In the lab, Lu (P63/mmc) shows a volume of 29.50 Å³/atom (diffraction). DFT-r2SCAN gives hexagonal close-packed Lu a volume of 30 Å³/atom.